r²SCAN+rVV10 predicts that HgGeI2 (R3m) has a calculated band gap of 2.0 eV.
r²SCAN+rVV10 gives intermetallic Pr2Bi (I4/mmm) (remark: 4f levels left out) a calculated band gap of 0.0 eV.
hybrid DFT (HSE06) predicts that SrAuF6 (C2/m) has a calculated band gap of 2.2 eV.
hybrid DFT (HSE06) gives cesium thallium zinc fluoride (Cs2TlZn2F7) (I4/mmm) a calculated band gap of 5.6 eV.
r²SCAN+rVV10 gives BaTlTeBr (R-3m) a calculated band gap of 2.0 eV.
hybrid DFT (HSE06) gives barium calcium arsenide (BaCa2As2) (P-3m1) a calculated band gap of 2.0 eV.
DFT (r2SCAN) predicts that Rh3In3Sn (R-3m) has a calculated band gap of 0.0 eV.
hybrid DFT (HSE06) gives Ba4Mn3O10B (Amm2) a calculated band gap of 2.5 eV.
r²SCAN+rVV10 gives rubidium hafnium sulfide (Rb2HfS3) (Cmcm) a calculated band gap of 2.2 eV.
hybrid DFT (HSE06) gives lanthanum tin chloride (La2SnCl2) (P-3m1) a calculated band gap of 0.7 eV.
hybrid DFT (HSE06) predicts that sodium plutonium chloride (NaPu2Cl8) (C2/m) has a calculated band gap of 0.3 eV.
DFT (r2SCAN) gives Ca2PdSn3 (Cm) a calculated band gap of 0.0 eV.
hybrid DFT (HSE06) predicts that Ti2V(PO4)3 (R-3c) has a calculated band gap of 0.4 eV.
hybrid DFT (HSE06) gives Ag2GeTe4 (I-42m) a calculated band gap of 0.0 eV.
hybrid DFT (HSE06) gives C11H14Cl3NO3 (P2_1) a calculated band gap of 5.4 eV.
hybrid DFT (HSE06) predicts that intermetallic HfPdAu6 (C2/m) has a calculated band gap of 0.0 eV.
hybrid DFT (HSE06) predicts that C14H18O8 (P2_1) has a calculated band gap of 6.3 eV.
hybrid DFT (HSE06) predicts that rhombohedral Al4C3 (R-3m) has a calculated band gap of 2.2 eV. In experiments on Al4C3 (R-3m), the band gap is 2.3 eV (single crystal, optical absorption).
r²SCAN+rVV10 gives C10H21NO3 (P2_1) a calculated band gap of 5.4 eV.
DFT (r2SCAN) gives intermetallic CoPd9Pt2 (P4/mmm) a calculated band gap of 0.0 eV.
DFT (r2SCAN) gives magnesium zinc palladium fluoride (MgZnPdF6) (P-31c) a calculated band gap of 2.5 eV.
hybrid DFT (HSE06) predicts that C3H7FeN2O2S (P-1) has a calculated band gap of 3.3 eV.
hybrid DFT (HSE06) predicts that Ca4Sb2S (I-42d) has a calculated band gap of 1.8 eV.
hybrid DFT (HSE06) gives Pt4La2As3P (P-4m2) a calculated band gap of 0.0 eV.
hybrid DFT (HSE06) gives LuTlGeS3 (P2_1/m) a calculated band gap of 1.6 eV.
hybrid DFT (HSE06) predicts that LiAgNpO5 (C2/c) has a calculated band gap of 1.5 eV.
DFT (r2SCAN) predicts that calcium silver fluoride (CaAg7F12) (Immm) has a calculated band gap of 0.0 eV.
DFT (r2SCAN) predicts that intermetallic Ta5VRh2 (P-4m2) has a calculated band gap of 0.0 eV.
DFT (r2SCAN) predicts that LiCrAsO (Pmma) has a calculated band gap of 0.0 eV.
hybrid DFT (HSE06) predicts that Ba2SiS8O28 (P21/c) has a calculated band gap of 7.1 eV.
hybrid DFT (HSE06) predicts that K3TlU2Te6 (C2/m) has a calculated band gap of 1.1 eV.
hybrid DFT (HSE06) predicts that α-manganese(II) pyrovanadate has a calculated band gap of 2.2 eV. Experimentally, Mn2V2O7 (beta, monoclinic thortveitite-like, C2/m) has a band gap of 1.75 eV (powder, UV-vis diffuse reflectance).